Calculated properties

Calculations on ordered Sr<sub>0.5</sub>Ca<sub>0.5</sub>HfO<sub>3</sub> in P4/mmm (at 12 GPa) with HSE06@PBE yield a calculated direct band gap of 5.711 eV. With HSE06@PBE, we obtain for Ba3 S5 Sn1 in I4/mcm a calculated direct band gap of 2.695 eV. With HSE06, we obtain for Si (silicon) a calculated direct band gap of 3.327 eV. In experiments on it, the smallest direct gap is 3.4 eV (298 K, at Γ). Calculations on F1 H2 La1 in P6/mmm (under uniaxial strain of -3% in the [11-20] direction) with HSE06@PBE yield a calculated direct band gap of 3.130 eV. Calculations on a sheet of MoTe2 with PBEsol yield a calculated direct band gap of 1.206 eV. Calculations on N8 Si3 Zr3 in R3 with PBE0@PBE yield a calculated direct band gap of 4.472 eV. With HSEsol, we obtain for O6 Pb2 Sn1 Ti1 in P4/mmm a calculated direct band gap of 3.296 eV. With HSE06, we obtain for Pb3Zr2TiO9 in Pm a calculated direct band gap of 4.139 eV. Calculations on ordered In<sub>0.5</sub>Ga<sub>0.5</sub>S<sub>0.25</sub>Se<sub>0.75</sub> in P3m1 with HSEsol yield a calculated direct band gap of 1.144 eV. With PBE+D3(BJ), we obtain for ordered In<sub>0.75</sub>Ga<sub>0.25</sub>Se<sub>0.75</sub>S<sub>0.25</sub> in P3m1 (sheared by +4.5% between the [1-100] and [0001] axes) a calculated direct band gap of 0.389 eV. Calculations on CsSrBr<sub>3</sub> (cesium strontium bromide) in P1 (at 1 GPa) with GW (G₀W₀@PBE) yield a calculated direct band gap of 6.550 eV. With PBE0@PBE, we obtain for ordered Ga<sub>0.75</sub>Al<sub>0.25</sub>N in P3m1 (sheared by +3.6% between the [0001] and [1-100] axes) a calculated direct band gap of 4.093 eV. In experiments on Ga0.75Al0.25N (alloy, P63mc), the band gap is 3.95 eV (film, 106 nm, 300 K, spectroscopic ellipsometry). Calculations on hexagonal lanthana ((0001)-plane biaxial strain: +3%) with r2SCANh+D4 yield a calculated direct band gap of 5.179 eV. As measured, La2O3 (C-form, Ia-3) has an optical gap of 5.6 eV (film, onset of strong absorption, UV absorption edge). With r2SCAN, we obtain for Ta<sub>2</sub>O<sub>5</sub> (tantala) in Pmm2 ((001)-plane biaxial strain: -2%) a calculated direct band gap of 3.235 eV. Experiment gives unstrained Ta2O5 (Amm2) a band gap of 4.0 eV (powder, diffuse reflectance). With PBEsol, we obtain for ordered Hf<sub>0.5</sub>Zr<sub>0.5</sub>GeO<sub>4</sub> in I-4 ((001)-plane biaxial strain: -1.5%) a calculated direct band gap of 4.417 eV. Calculations on CsGeCl3 in Pm-3m (on the lattice of CsGeBr3) with GW (G₀W₀@LDA) yield a calculated direct band gap of 2.629 eV. Calculations on 18R-zinc sulphide in R3m (under uniaxial strain of -0.5% in the [0001] direction) with PBEsol yield a calculated direct band gap of 2.131 eV. In experiments on unstrained ZnS (sphalerite, F-43m), the band gap is 3.6 eV (at Γ). Calculations on Al2 As2 Ga1 P1 in P3m1 with PBEsol yield a calculated direct band gap of 1.327 eV. With GW (G₀W₀@PBE), we obtain for clausthalite (lead selenide) ((001)-plane biaxial strain: -1.6%) a calculated direct band gap of 0.677 eV. Experimentally, unstrained PbSe (rocksalt, Fm-3m) has a smallest direct gap of 0.29 eV (300 K). Calculations on PbCl<sub>2</sub> (lead(II) chloride) in P6<sub>3</sub>mc with RPBE yield a calculated direct band gap of 3.269 eV. Measurements on PbCl2 (orthorhombic, Pnma) find a band gap of 4.88 eV (298 K). Calculations on Bi1 K1 Li6 O6 in R-3m with PBE0@PBE yield a calculated direct band gap of 3.743 eV. With HSE06@PBE, we obtain for ordered Sn<sub>0.5</sub>Ge<sub>0.5</sub>Se in Cmc2<sub>1</sub> (+2.4% biaxial (100) strain at constant perpendicular cell length) a calculated direct band gap of 0.561 eV. Calculations on ordered PbZr<sub>0.5</sub>Ti<sub>0.5</sub>O<sub>3</sub> in R3m ((0001)-plane biaxial strain: +1%) with HSE03 yield a calculated direct band gap of 3.998 eV. With PBEsol0, we obtain for Ge2 Sc2 Te5 in P-3m1 (under uniaxial strain of +1% in the [1-100] direction) a calculated direct band gap of 1.657 eV.